Calculated properties

| Crystal | Space group | System | Theory | Remark | Result | measured |
|---|---|---|---|---|---|---|
| tetradymite-type Sb2SeTe2 | R-3m | - | rev-vdW-DF2 | - | lowest optical phonon at the zone centre (negative if imaginary) 45.60 cm⁻¹ | - |
| cubic ZrO2 | Fm-3m | - | DFT-LDA | - | volume 10.6 Å³ per atom | volume = 11.34 Å³/atom (diffraction) |
| hcp Tl | - | (0001)-plane biaxial strain: +1%, cell clamped out of plane | DFT (PBE) | - | longest distance from Tl to its first shell of neighbours 3.653 Å | - |
| Ni4PtCoFe2 | Pmmm | shear strain of +1.5% between the [100] and [010] directions | PET-OMat-S (machine-learned potential) | - | energy relative to the unstrained cell 1.061 meV/atom; shear stress 1.938 GPa | - |
| Sn10Eu7Li8 | Cmmm | - | PBE+U | - | net moment 2.02 μB per atom | - |
| MoTa5C6 | C2/m | shear strain of +3.6% between the [010] and [001] directions | revPBE | - | density of states within about 0.4 eV of the Fermi level 0.343 states/eV per atom | - |
| Sn4S5SeTe2 | Cm | +4.5% biaxial strain in the (010) plane | DFT (PBE) | doubtful: the average over energy may be far from the value at the Fermi level itself, and can even change the other way | density of states within about 0.4 eV of the Fermi level 0.174 states/eV per atom | - |
| orthorhombic GeS | - | (100)-plane biaxial strain: +3.6%, cell clamped out of plane | rev-vdW-DF2 | - | mean distance to the nearest neighbour 2.450 Å; shortest distance from S to its first shell of neighbours 2.450 Å; longest distance from S to its first shell of neighbours 2.502 Å | - |
| GaSe | - | sheet | RPBE | - | electron affinity 3.64 eV | - |
| Cr2ZrN3 | Immm | - | DFT (PBE) | - | volume 10.1 Å³ per atom | - |
| Ni3Pt3CoMn | P-4m2 | under biaxial strain of -0.75% in the (001) plane | PET-OMat-S (machine-learned potential) | - | energy relative to the unstrained cell 1.197 meV/atom; mean in-plane stress, positive in tension -1.967 GPa | - |
| AgPtMo3W3 | Pmmm | - | DFT (PBEsol) | without LO-TO splitting | top optical phonon 234 cm⁻¹ | - |